DFT results

crystal	space group	system	theory	remark	V/N [Å³ per atom]	lab value
monoclinic BiFe2O6Sb	Cm	biaxially strained by -1% in the (100) plane	SevenNet-0 (machine-learned potential)	-	14.0	-
VW3Ge4Si4	Imm2	-	TPSS	-	14.0	-
TiNbSi4	Pmma	-	GGA-PBEsol	-	14.3	-
rhombohedral CoFe2Mn	R-3m	uniaxial strain ε = +1% along [11-20]	GGA-PBE	doubtful	11.0	-
orthorhombic HfNbS8Zr2	Pmm2	-	SevenNet-l3i5 (machine-learned potential)	-	20.8	-
rhombohedral MoO6V3	R3	-	r²SCAN	doubtful	10.3	-
β-N4Si3	-	biaxially strained by +0.75% in the (0001) plane	GGA-PBE	-	10.8	unstrained N4Si3 (P63/m): volume 10.40 Å³/atom (295 K, diffraction)
Be4I5Br3	P1	at 1.5 GPa	PBE+D3(BJ)	-	27.8	-
cubic BaMgO6SrW	F-43m	-	PET-OMat-S (machine-learned potential)	-	13.4	-
tetragonal LiMnNbO4	P4_322	-	PET-OMat-S (machine-learned potential)	not the ground state	12.0	-
delta-Al3Ni2	P-3m1	-	MACE-MPA-0 (machine-learned potential)	-	13.9	-
monoclinic N7Nb5TaZr	Cm	-	GGA-PBEsol	-	10.7	-
hexagonal BN	P-6m2	uniaxial strain ε = -1.5% along [11-20]	rev-vdW-DF2	-	8.7	unstrained BN (F-43m): volume 5.91 Å³/atom (diffraction)
monoclinic Si6TaW2	C2/m	-	GGA-PBEsol	-	13.7	-
A7 Sb	-	uniaxial strain ε = -0.75% along [0001]	GGA-PBEsol	-	29.4	unstrained Sb (R-3m): volume 30.14 Å³/atom (diffraction)
rock salt BrCs	-	-	GGA-PBE	-	50.4	-
monoclinic Se2Si	C2	biaxially strained by +1% in the (001) plane	PET-OMAD-S (machine-learned potential)	-	31.0	unstrained Se2Si (Ibam): volume 28.28 Å³/atom (diffraction)
trigonal Cd4Hg2S5Te	P3m1	-	PET-MAD-S 1.6+D3(BJ) (machine-learned potential)	-	26.6	-
δ′-NNb	P6_3/mmc	-	DFT-LDA	-	10.7	volume 10.55 Å³/atom (diffraction)
orthorhombic O8Ti3Zr	Cmmm	-	rigid-ion Morse (force field)	-	11.0	-
tetragonal CdTe2Zn	P-4m2	pressurized to 1.5 GPa	r²SCAN	-	30.8	-
orthorhombic HfO4Ti	Pmmm	-	PET-OMat-S (machine-learned potential)	-	11.7	-
trigonal CoPd	P-3m1	-	GGA-PBE	-	13.3	-
AlGa2N3	Imm2	at 8 GPa	r²SCAN	-	10.7	-
WRuO4	Cmmm	-	r²SCAN	-	10.9	-
SnGe	I-4m2	+1.6% biaxial strain in the (001) plane	GGA-PBEsol	-	29.1	-
trigonal Al10MoW	P312	uniaxial strain ε = +1.5% along [1-100]	r²SCAN	-	15.2	-
NiAgCu2	P21/m	-3% biaxial strain in the (010) plane	EAM (force field)	-	13.1	-
TiNb2Mo3Co7	R3m	-	GGA-PBE	doubtful	13.1	-
monoclinic Al2BaO6Zr	P2_1/m	-	GGA-PBEsol	-	13.9	-
orthorhombic In2N5Sc2Y	Cmmm	-	GGA-PBE	-	12.9	-
monoclinic CoLi3O8P2	P2_1/m	-	PBE+U	-	10.1	-